Calculated properties

When Hf substituting for Ti (HfTi) (site 2 of 3) in Ti$_5$MoCo$_4$ (P4/mmm) (1/20 substitution) is calculated with HSE06, the substitution energy is 0.16 eV.
We ran HSE06 on the (010) surface of Bi$_2$InS$_4$I (C2/m) (9.8 Å thick film) and found that its mean distance to the nearest neighbour is 2.632 Å, its distance between the film's outermost nuclei is 8.743 Å and its shortest distance between two atoms is 2.348 Å.
When Mo substituting for Mg in bridgmanite (MgSiO3) (Pnma) (1 in 8) is calculated with PBEsol (remark: doubtful: the cell isn't fully relaxed), the substitution energy is 7.05 eV.
When Ir substituting for Zn in zinc-blende ZnS (F-43m) (1 in 16) is calculated with PBEsol, the substitution energy is 3.78 eV.
When the (110) surface of Nb$_5$Cr$_4$Fe (P4/mmm) (8.6 Å thick film) is calculated with HSE06, the calculated band gap is 0.00 eV.
We ran HSE06 on Nb4VTl (Amm2) and found that its volume is 17.8 Å³/atom.
We ran HSE06 on Cd4SSe3 (P3m1) and found that its lattice constant a is 4.302 Å and its lattice constant c is 28.05 Å.
When a neutral W vacancy (site 2 of 2) in TaW4N5 (P-6m2) (40-atom cell, from the pure elements) is calculated with HSE06 (remark: doubtful: it includes the strain energy of another functional's geometry), the defect formation energy is -2.92 eV.
When the neutral F interstitial ($\mathrm{F_{i}}$) in CaIn$_2$SnO$_6$ (R3) (cell size N$_{atoms}$ = 30) is calculated with LDA, the net spin moment of the cell is 1 μB and the largest spin moment on one atom is 0.130 μB.
When Ta substituting for Zr in Mg2ScZrAu2Ag2 (P-4m2) (1 in 4) is calculated with HSE06, the density of states within about 0.4 eV of the Fermi level is 0.403 states/eV per atom.
We ran PBEsol on TaSnSe2 (P-6m2) and found that its elastic constant C13 is 27.10 GPa, its elastic constant C33 is 172.9 GPa, its elastic constant C44 is 5.35 GPa and its Poisson's ratio (Hill average) is 0.345.
When La$_2$CuNiRu$_2$Ge$_4$ (C222) is calculated with r2SCAN, the volume is 18.3 Å³/atom.
We ran BLYP on the (001) surface of Mg3WN3 (Cmcm) (11.1 Å film) (remark: doubtful: it includes the strain energy of another functional's geometry) and found that its surface energy is 0.70 J/m2.
When BaSrGe4Sb4 (P2/m) is calculated with PBEsol, the energy of formation is -0.31 eV/atom.
When a neutral O vacancy (VO) (3-fold site) in ZnBi$_2$MnO$_6$ (R3) (cell size N$_{atoms}$ = 30) is calculated with PBEsol, the calculated gap between filled and empty levels is 0.185 eV.
When Mg$_3$Ag$_3$Zn$_2$ (Immm) is calculated with PBEsol, the density of states within about 0.2 eV of the Fermi level is 0.222 states/eV per atom.
When Br substituting for Te (BrTe) (site 6 of 6) in HfMo$_3$Se$_2$Te$_6$ (P3m1) (1/24 substitution) is calculated with PET-OMat-S (machine-learned potential) (remark: doubtful: it includes the strain energy of another functional's geometry), the substitution energy is -1.25 eV.
When a slab cut parallel to the (110) plane of Hf$_2$ZnIn (approximately 8 Å thick, with Ga on the outermost In sites) is calculated with HISS+SOC, the work function is 3.90 eV.
We ran r2SCAN+SOC on Ge substituting for In (GeIn) in RbInAs (C2/m) (1/12 substitution) and found that its calculated widest gap near the Fermi level is 0.264 eV and its calculated gap between filled and empty levels is 0.000 eV.
When MoPd$_2$Au$_2$ (P$\bar{3}$m1) is calculated with EAM (force field) (remark: without LO-TO splitting), the top optical phonon is 191 cm-1.
When a neutral Ti vacancy (VTi) (next to 3 N and 1 O) in Ti$_8$N$_4$O (P$\bar{4}$m2) (pure-element reservoirs, 26-atom supercell) is calculated with PBEsol, the defect formation energy is 3.12 eV.
When a slab cut parallel to the (100) plane of BaYb$_2$NiO$_5$ (approximately 7 Å thick, with Pt on the outermost Ni sites) is calculated with PBEsol, the largest spin moment on one atom is 0.816 μB.
We ran PBEsol on Sn$_2$PbTeO$_4$Br$_2$ (Amm2) (remark: doubtful: the cell and its end members may not have kept one structure) and found that its energy of mixing from Pb3TeO4Br2 and Sn3TeO4Br2 in the Amm2 structure is 5.267 meV/atom.
When the (010) surface of Ca3Ni2Ga3 (C2/m) (6.1 Å film) is calculated with HSE06, the work function is 3.46 eV.
We ran r2SCAN on a neutral Al vacancy (VAl) (next to 2 As and 2 P) in Ga$_2$Al$_2$PAs$_3$ (Cm) (pure-element reservoirs, 32-atom supercell) (remark: doubtful: a missing or small moment may come from starting with too little spin, or none) and found that its defect formation energy is 4.82 eV.
We ran r2SCAN+D3(BJ) on a two-dimensional (2D) nanosheet of BiSbSe$_2$Te (P2$_1$/m) (2-layer slab) and found that its calculated band gap is 0.85 eV. Measurements on bulk BiSbSe2Te (alloy, R-3m) find a band gap of 0.26 eV (5 K, onset of infrared transmittance).
We ran PBEsol+DMFT on Zr substituting for Ti (13-fold site) in Ti4MnAu3 (P4/mmm) (25% Zr) and found that its largest lasting moment of a d shell in the paramagnet is 0.538 μB and its largest instantaneous moment of a d shell is 1.843 μB.
When NaTe (Pbam) is calculated with SG4, the volume is 27.4 Å³/atom.
When neutral Sr on the In site (SrIn) (site 3 of 4) in SrMg$_2$In$_9$ (P4/mmm) (pure-element reservoirs, 24-atom supercell) is calculated with PBEsol, the defect formation energy is -0.46 eV.
When RuRh$_2$Co (P4/mmm) is calculated with PBEsol (remark: without LO-TO splitting), the top optical phonon is 255 cm-1.
When Rb substituting for Cs in CsH (P-6m2) (1 in 18) is calculated with DSH, the calculated widest gap near the Fermi level is 5.067 eV and the calculated gap between filled and empty levels is 5.067 eV. As measured, CsH (Fm-3m) has a band gap of 4.4 eV (at zero pressure).
We ran PBEsol on Sr$_2$Ca$_2$S$_3$O (Imm2) (remark: doubtful: the cell and its end members may not have kept one structure) and found that its energy of mixing from SrCaO2 and SrCaS2 in the I41/amd structure is 108.5 meV/atom.